rhombohedral Ta2TiNb3 in No. 166, cell parameters taken from Ta2Nb3V by WC => theoretical energy gap 0.00 eV
β-SrBr2 in No. 225 by DSH+SOC => theoretical energy gap 6.89 eV
trigonal Ge6SSeTe4 in No. 156 by HISS => theoretical energy gap 0.90 eV
orthorhombic TaW3 in No. 71 by LDA => theoretical energy gap 0.00 eV
4H-SnS2, under +5.4% shear between [0001] and [1-100] by SCAN => theoretical energy gap 1.68 eV; vs measured: unstrained SnS2 (4-layer polytype, P63mc): band gap = 2.22 eV (optical absorption)
rhombohedral Pb3SnS4 in No. 166 by HSE06 => theoretical energy gap 0.52 eV
In4GeBi2S in I-42m by HSE06 => theoretical energy gap 0.00 eV
monoclinic Cu2CdGeS3Se in No. 8 by HSE06 => theoretical energy gap 1.46 eV
MnCoNiAl in F-43m by HISS => theoretical energy gap 0.00 eV
rhombohedral InAl3As2Sb2 in No. 160 by HISS => theoretical energy gap 1.51 eV
hexagonal CdZn2O3 in No. 186, cell parameters taken from MgZn2O3 by HSE06 => theoretical energy gap 1.70 eV
tetragonal RbLiMgSe2 in No. 119 by GW (G0W0 from HSE06) => theoretical energy gap 4.47 eV